compound & symmetry & experiment & method & B0 [GPa] \\
\hline
Nd2TiVO6 & C2/m, monoclinic & - & r²SCAN & 179 \\
Nb3CrFe2C & Fd-3m, cubic & - & r²SCAN & 196 \\
bismuth triselenide & P6_3/m, hexagonal & Bi2Se3 (rhombohedral tetradymite, R-3m): bulk modulus = 53 GPa (300 K, high-pressure powder XRD) & r2SCAN+rVV10 & 28 \\
Rb4Fe3GaO8 & Cc & - & r2SCAN+U & 56 \\